1. As2BaCuZn (I-4m2, No. 119), cesium dopant on a barium site (CsBa), 1 out of 5: DFT (PBE) electronic DOS in a window of about ±0.4 eV centered on the Fermi energy 0.450 states/eV per atom
2. MgZnBr4 (C2/m): PET-OMAD-S+D3(BJ) (machine-learned potential) bulk modulus B_0 26 GPa
3. GaInN2 (P3m1, No. 156), (11-20) surface, 5.0 Å thick layer: DFT (PBEsol) calculated smallest direct gap 0.629 eV [experiment: In0.5Ga0.5N (alloy, wurtzite, P63mc): band gap 1.75 eV (film, 295 K, optical absorption)]
4. Hf3SSe5, sheet: HSE06 hybrid DFT calculated largest gap near E_F 1.493 eV, calculated energy of the lowest unoccupied state relative to the highest occupied state 1.493 eV
5. AlBP2 (P-4m2, No. 115): DFT-LDA maximum zone-centre vibrational frequency of the computational cell 674.0 cm⁻¹
6. In2PtSr (Cmcm, No. 63), (001) surface, 16.0 Å thick layer: DFT (PBEsol) vacuum work function 3.7 eV
7. MgCdHgTe3 (Imm2), (010) surface, 4.6 Å film: r2SCAN meta-GGA E_vac − E_CBM 3.7 eV
8. Ir7Sc4Si6 (Im-3m, No. 229), hafnium dopant on a scandium site (HfSc), 1 out of 8: AM05 (remark: doubtful: it includes the strain energy of another functional's geometry) substitution energy E_sub 0.0 eV
9. S8Sn3Zr (R-3m, No. 166), phosphorus dopant on a sulfur site (PS) (next to 3 Sn), 1 out of 16: DFT (PBE) net μ_spin per cell 1 μ_B, maximum local spin moment 0.482 μ_B
10. GePd2Si (P21, No. 4): PET-MAD-S 1.6 (machine-learned potential) formation energy per atom -0.3 eV atom⁻¹
11. Cs2F6HgMn (Fm-3m, No. 225): PBEsol+U average volume per atom 19 Å^3/atom
12. Hf2TiC3 (P-3m1), Nb substituting for Ti, 1 in 4: PET-OMat-S (machine-learned potential) substitution energy E_sub 0.1 eV